Rh$_{4}$BiP$_{3}$S$_{4}$ (space group P1), P1 site ordering, fraction of unlike pairs = 42% / B3PW91 (remark: doubtful: it includes the strain energy of another functional's geometry) / relative energy vs. R3 ordering: -9.755 meV/atom
Hf$_{3}$TiSe$_{5}$Te$_{3}$ (space group P3m1), +0.8% strain applied along the [1$\bar{1}$00] axis / PBEsol+DMFT / largest lasting magnetic moment of any d shell in the paramagnetic regime: 0.106 μ_B / largest instantaneous d-shell magnetic moment: 1.495 μ_B / ratio of the quasiparticle effective mass to the band mass: 1.089
CuCo2GaTe4 (space group I-42m) / PBEsol (remark: not the ground state; doubtful) / V/N: 24.1 Å³ per atom
hafnium tin sulfide (HfSn$_{3}$S$_{8}$) (space group P3m1) / r²SCAN+D3(BJ) / E$_{f}$: -0.91 eV per atom
lanthanum platinum boride (LaPt$_{3}$B) (space group P4mm) / r2SCAN / calculated electronic band gap: 0.00 eV
strontium scandium niobium oxide (Sr$_{2}$ScNbO$_{6}$) (space group I4/m) / PBEsol (remark: doubtful) / hole effective mass (harmonic mean over directions): 2.225 m_e
barium bismuth niobium oxide (Ba$_{2}$BiNbO$_{6}$) (space group P$\bar{1}$) / PBEsol / E$_{f}$: -2.60 eV per atom
NbSi2C3 (space group P3m1), at 6 GPa / PBEsol / D(E) averaged from about 0.4 eV below to about 0.4 eV above E$_{F}$: 0.232 states/eV per atom
Cr3Ge (space group Fm-3m) / MACE-MPA-0 (machine-learned potential) / polycrystalline longitudinal sound velocity: 5.165 km/s / polycrystalline transverse sound velocity: 2.320 km/s / Debye characteristic temperature from elastic data: 338.0 K
Cr-Os compound CrOs$_{3}$ (space group Pmmn) / r2SCAN / D(E) averaged from about 0.2 eV below to about 0.2 eV above E$_{F}$: 0.764 states/eV per atom / G$_{H}$: 224.8 GPa / E$_{Hill}$: 565.1 GPa / ν$_{VRH}$: 0.257 / polycrystalline longitudinal sound velocity: 5.975 km/s / polycrystalline transverse sound velocity: 3.418 km/s
hexagonal ZrRuP / r2SCAN / E$_{f}$: -1.20 eV per atom
Fe-Co-Mn compound Fe$_{3}$Co$_{3}$Mn$_{2}$ (space group Fmmm) / SevenNet-l3i5 (machine-learned potential) / E$_{f}$: -0.01 eV per atom
HP1-SiS2 (space group P21/c), -3.6% uniaxial strain along [001] / vdW-DF-C09 / calculated lowest direct band-gap energy E$_{dir}$: 2.774 eV
platinum tin phosphide (Pt$_{5}$SnP) (space group P4/mmm) / GAM / D(E) averaged from about 0.2 eV below to about 0.2 eV above E$_{F}$: 0.376 states/eV per atom
Cu$_{2}$ZnGeTe$_{4}$ (space group C2) / MACE-MPA-0 (machine-learned potential) / V/N: 28.4 Å³ per atom
inverse Heusler Fe$_{2}$CoSi (space group F$\bar{4}$3m), (001) plane strained biaxially by +1% / HSE12s (remark: doubtful: the run may have ended in a false, metastable or unconverged electronic or spin state) / magnetic moment: 1.83 μ_B/atom; vs expt.: unstrained Fe2CoSi (F-43m): saturation moment per atom = 1.22 μB (polycrystal, 5 K, SQUID magnetometry at 5 T)
Yb-Ni-In compound YbNiIn$_{2}$ (space group Cmcm) / r2SCAN / maximum first-shell bond length around indium: 3.392 Å
Ga$_{6}$AlN$_{2}$P$_{5}$ (space group Cm) / PET-OMat-S (machine-learned potential) / E$_{f}$: -0.36 eV per atom
BaBiCuS$_{2}$Se (space group Cmcm) / PET-OMat-S (machine-learned potential) (remark: without LO-TO splitting) / ω$_{max}$(Γ): 243 cm^-1
TlVS$_{2}$O$_{8}$ (space group C2/m) / PBEsol / D(E) averaged from about 0.4 eV below to about 0.4 eV above E$_{F}$: 0.275 states/eV per atom / degree of spin polarisation around E$_{F}$: 100 % / largest atomic spin magnetic moment: 1.848 μ_B
Pd3Ni3GeSi5 (space group P4mm) / r²SCAN+rVV10 / D(E) averaged from about 0.4 eV below to about 0.4 eV above E$_{F}$: 0.276 states/eV per atom
CdI2-type FeBr$_{2}$, ↑↑↓ spin order / rVV10 / degree of spin polarisation around E$_{F}$: -28.24 % / largest atomic spin magnetic moment: 3.413 μ_B; vs expt.: FeBr2 (P-3m1): ordered moment = 4.2 μB (for Fe, 4.2 K)
Rb2NaTa3O9 (space group P-3m1) / PBEsol / E$_{f}$: -2.68 eV per atom
lead cadmium sulfide (PbCd$_{2}$S$_{3}$) (space group C2/c) / r²SCAN-L / electron effective mass m*: 0.27 m_e
Hf$_{3}$SeTe$_{5}$ (space group P3m1) / r²SCAN+D3(BJ) / V/N: 29.8 Å³ per atom
Al-Ir compound Al$_{2}$Ir (space group I4$_{1}$/amd) / MACE-MPA-0 (machine-learned potential) / lowest optical phonon frequency at Γ (imaginary shown as negative): 24.57 cm^-1
Y2Pd3ZnSi4 (space group P-4m2), +1% biaxial strain in the (001) plane / HSE06 / calculated electronic band gap: 0.00 eV
InSb$_{4}$Se$_{7}$ (space group P$\bar{3}$m1) / HSEsol / D(E) averaged from about 0.4 eV below to about 0.4 eV above E$_{F}$: 0.220 states/eV per atom
HfSi3S8 (space group C2/m) / SevenNet-l3i5 (machine-learned potential) / V/N: 19.1 Å³ per atom
rubidium magnesium chromium fluoride (RbMgCrF$_{6}$) (space group P312) / rMGGAC / magnetic moment: 0.33 μ_B/atom
FeCo3Si2 (space group Cm), Cm order with 53% unlike pairs / r2SCAN / D(E) averaged from about 0.4 eV below to about 0.4 eV above E$_{F}$: 0.575 states/eV per atom / degree of spin polarisation around E$_{F}$: -31.86 % / largest atomic spin magnetic moment: 1.953 μ_B
chalcopyrite LiInTe2 (space group I-42d) / PET-OMAD-S+D3(BJ) (machine-learned potential) / G$_{H}$: 9.96 GPa / E$_{Hill}$: 26.80 GPa / elastic stiffness coefficient c$_{11}$: 35.76 GPa / elastic stiffness coefficient c$_{12}$: 23.57 GPa / elastic stiffness coefficient c$_{13}$: 25.34 GPa / elastic stiffness coefficient c$_{33}$: 41.69 GPa